Computed values

When PbMnBr2I2 (C2/m, no. 12) is calculated with r²SCAN+rVV10, the maximum local spin moment is 4.598 μB.
When MgHg5S3Se3 (P3m1, no. 156) is calculated with GGA-PBEsol, the elastic constant C44 is 12.27 GPa, the Poisson's ratio from the Hill-averaged bulk and shear moduli is 0.377, the polycrystalline longitudinal sound velocity is 3.216 km/s, the transverse elastic wave velocity in the polycrystal is 1.430 km/s and the elastic Debye temperature θD is 160.9 K.
When Zr2Cr3Ir (R-3m) is calculated with r2SCAN meta-GGA, the volume per atom is 15 Å3/atom.
We ran GGA-PBEsol on half-Heusler TiIrAs and found that its elastic constant C44 is 81.64 GPa, its Poisson's ratio from the Hill-averaged bulk and shear moduli is 0.341, its polycrystalline longitudinal sound velocity is 5.162 km/s, its transverse elastic wave velocity in the polycrystal is 2.535 km/s and its elastic Debye temperature θD is 330.3 K.
When Cd5HgTe6 (P31m, no. 157) is calculated with Stillinger-Weber (force field), the volume per atom is 34 Å3/atom.
We ran r2SCAN meta-GGA on InGaNAs (Pmc2_1, no. 26) (remark: without LO-TO splitting) and found that its highest Γ-point phonon frequency is 579 cm⁻¹.
We ran GGA-PBEsol on Ag2MnSnS4 (I-42m, no. 121) (remark: doubtful: the gap is so narrow that the bands may be inverted) and found that its average electron effective mass is 0.11 m₀.
We ran DFT-LDA on YTi5Al4 (P4/mmm, no. 123) (on the lattice of YSc5Al4) and found that its magnetic moment is 0.2 μB/atom.
When Heusler TiFe2Ga is calculated with RPA@PBEsol (remark: doubtful: it includes the strain energy of another functional's geometry), the E_form is -0.3 eV/atom.
When TaNbCo2Si2 (P-4m2) (-0.75% biaxial strain in the (001) plane) is calculated with r2SCAN meta-GGA, the min. optical phonon freq. at Γ (imag. as negative) is 149.6 cm⁻¹, the average high-frequency dielectric constant is 19.09 and the directionally averaged long-wavelength refractive index is 4.369.
When C54-TiSi2 is calculated with HSEsol (remark: without LO-TO splitting), the highest Γ-point phonon frequency is 457 cm⁻¹.
We ran r2SCAN meta-GGA on Fr2AgScBr2Cl4 (I4/mmm, no. 139) and found that its static k value is 10.
We ran HSE06 hybrid DFT on BaCuF4 (P4/mbm, no. 127) and found that its theoretical E_gap is 5.2 eV.
When RbLuS2 (P6_3/mmc, no. 194) (on the lattice of RbScS2) is calculated with r2SCAN meta-GGA (remark: without LO-TO splitting), the highest Γ-point phonon frequency is 316 cm⁻¹.
When Ca3SeTe2 (P-3m1, no. 164) is calculated with MS0, the E_form is -1.9 eV/atom.
When NbPdAl (P6_3/mmc, no. 194) (on the lattice of NbPdGa) is calculated with optB86b-vdW, the DOS near EF (about ±0.2 eV) is 0.683 states/eV per atom.
We ran HSE06 hybrid DFT on K2Ba2BiSb (P-4m2, no. 115) and found that its a-axis length is 5.873 Å, its lattice constant c is 16.62 Å, its density ρ is 3.961 g cm⁻³ and its average distance from each atom to its closest neighbor is 3.591 Å.
We ran optB88-vdW on Ga4Al3NP6 (R3m) and found that its theoretical minimum vertical band gap is 0.519 eV.
We ran HLE16 on Hf2SnS5Se (P3m1) and found that its average electron effective mass is 0.71 m₀.
We ran GGA-PBEsol on CdHgSe2 (I-42d, no. 122) and found that its E_form is -0.4 eV/atom.
When ZrAgCu4 (F-43m, no. 216) is calculated with AM05, the E_form is -0.2 eV/atom.
We ran r2SCAN meta-GGA on Ge6Se2Te3S (C2, no. 5) (remark: without LO-TO splitting) and found that its highest Γ-point phonon frequency is 262 cm⁻¹.
When VSe (Pnma, no. 62) is calculated with r²SCAN+D3(BJ)-ATM+SOC, the volume per atom is 16 Å3/atom. Experiment gives VSe (P63/mmc) a volume of 16.59 Å³/atom (diffraction).
We ran WC on CoGaF6 (R-3, no. 148) and found that its magnetic moment is 0.5 μB/atom.